Computed values

tetragonal Rb3TlCl4 (I4/mmm) by PET-OMat-S (machine-learned potential) → Hill-averaged shear modulus G_H 7.70 GPa, Young's modulus E in the Hill approximation 19.75 GPa, C11 33.19 GPa, C12 6.06 GPa, C13 6.15 GPa, C33 33.46 GPa
epsilon-indium sulfide, at a pressure of 4 GPa by DFT-LDA → V/N 20.6 Å³/atom [measured: In2S3 (R-3c) at ambient pressure: volume 21.83 Å³/atom (diffraction)]
Ca2HfSnO6 (C2/m), on the lattice of Sr2HfSnO6 by GGA-PBEsol → wavenumber of the lowest-lying optical phonon at the Brillouin zone centre (negative if imaginary) 52.01 cm^-1, one-third of the trace of the high-frequency dielectric tensor 4.380, isotropically averaged refractive index n(λ → ∞) 2.093
rhombohedral SnGe3Si2N8 (R3m) by AFQMC → energy of cohesion 4.860 eV atom⁻¹
orthorhombic Cs2Ag2SiC3 (Pmm2) by MACE-MPA-0 (machine-learned potential) → V/N 33.6 Å³/atom
rhombohedral Ba2AuAs (R-3m) by PBEsol on HSE06 bands+SOC → directionally averaged electron mobility at 300 K 140.2 cm²/(V s), μ_n (⊥ c, T = 300 K) 128.5 cm²/(V s), electron mobility (∥ c, 300 K) 163.5 cm²/(V s)
monoclinic Pt2Cu3 (C2/m) by HSE → V/N 13.4 Å³/atom
monoclinic HgBiOS (C2) by B1WC → calculated energy band gap 2.49 eV
orthorhombic Cd2Hg2SSeTe2 (Amm2) by Stillinger-Weber (force field) → compression modulus 48 GPa
cubic ZrNi4Sn (F-43m) by r2SCAN+rVV10 → calculated energy band gap 0.00 eV
α-mercury sulfide, under biaxial strain of +3% in the (0001) plane by rev-vdW-DF2 (remark: without LO-TO splitting) → highest optical phonon frequency at Γ 326 cm^-1 [measured: unstrained HgS (P3121): highest zone-centre phonon 342 cm⁻¹ (Raman and infrared spectroscopy)]
rhombohedral Ag2Ni3In (R-3m) by WC → calculated energy band gap 0.00 eV
NaInTe2 (I4/mcm) by r²SCAN → V/N 31.8 Å³/atom [measured: volume 31.53 Å³/atom (diffraction)]
monoclinic Al3P2As (Cm) by GGA-PBEsol → hole effective mass (harmonic mean over directions) 0.332 m0, Hill-averaged shear modulus G_H 43.59 GPa, Young's modulus E in the Hill approximation 111.0 GPa, polycrystalline Poisson's ratio ν (Hill average) 0.274, estimated Vickers hardness (empirical correlation) 6.582 GPa
hexagonal WZrGe2 (P-6m2) by HSE (remark: doubtful: it includes the strain energy of another functional's geometry) → enthalpy of formation -0.12 eV atom⁻¹
D022 vanadium trialuminide by GGA-PBEsol → V/N 14.4 Å³/atom
K2AuBr4 (P4/mmm) by optB88-vdW (remark: doubtful: a missing or small moment may come from starting with too little spin, or none) → near-Fermi-level density of states (DOS, window half-width ≈ 0.4 eV) 0.300 states/eV per atom
tetragonal Li2MgHgAs2 (P-4m2) by LC-ωPBE → calculated energy band gap 4.96 eV
orthorhombic InAl4N5 (Imm2), under biaxial strain of -2% in the (001) plane by r²SCAN → wavenumber of the lowest-lying optical phonon at the Brillouin zone centre (negative if imaginary) 118.0 cm^-1, Tr(κ_L)/3 at 300 K 91.64 W/m-K, average lattice thermal conductivity of the isotopically pure crystal at 300 K 92.01 W/m-K
rhombohedral Al2NP (R3m), at a pressure of 2.5 GPa by HSE → calculated energy band gap 0.33 eV
Ti2C (Fd-3m) by GGA-PBEsol → intrinsic resistivity at 300 K 20.2 micro-ohm cm
cinnabar-type mercury selenide, under biaxial strain of -1.5% in the (11-20) plane by DFT-LDA → V/N 23.8 Å³/atom [measured: unstrained HgSe (F-43m): volume 28.07 Å³/atom (diffraction)]
orthorhombic La3Y3Zn3AlGa2 (Imm2) by r²SCAN → calculated energy band gap 0.00 eV
tetragonal MgCdSe2 (P-4m2), under biaxial strain of -1.5% in the (100) plane by GGA-PBEsol → strain energy 2.758 meV per atom, avg. in-plane stress (+ = tension) -1.077 GPa
Cd2Pb2S3Te (R3m) by r²SCAN → ρ 5.483 g/cm³, mean nearest-neighbour (NN) spacing 2.701 Å, a-axis lattice constant 4.388 Å, lattice parameter c 47.01 Å, avg. NN distance at the Pb site (4 neighbors) 2.861 Å
rhombohedral K4BeBi2 (R-3m) by HSE → V/N 42.8 Å³/atom
monoclinic KNaH4N2 (Pm) by GGA-PBEsol (remark: doubtful: the cell and its end members may not have kept one structure) → ΔH_mix relative to KH2N (P21/m) and NaH2N (P21/m) 21.87 meV per atom
trigonal Au5Cu (P-3m1) by GGA-PBEsol → near-Fermi-level density of states (DOS, window half-width ≈ 0.2 eV) 0.291 states/eV per atom, Drude plasma energy ħω_p averaged over directions 8.528 eV, ab-plane unscreened plasma frequency 8.814 eV, c-axis unscreened plasma energy 7.924 eV, ρ_0λ averaged over transport directions 8.421 10⁻¹⁶ Ω m², in-plane ρλ product 7.892 10⁻¹⁶ Ω m²
MnIr7 (Fm-3m) by SevenNet-0 (machine-learned potential) (remark: not the ground state) → polycrystalline longitudinal sound velocity 4.543 km s⁻¹, polycrystalline shear wave velocity 1.845 km s⁻¹, Debye temperature from elastic wave velocities 256.3 K
monoclinic LuNbS4 (P2/c) by HSE → avg. NN distance at the Lu site (8 neighbors) 2.810 Å
orthorhombic Ta2TiMoP4 (Pmm2) by WC → near-Fermi-level density of states (DOS, window half-width ≈ 0.2 eV) 0.246 states/eV per atom
tetragonal CdAs2 (cadmium diarsenide) (I4_122), at a pressure of 4.5 GPa by DFT-LDA → V/N 21.9 Å³/atom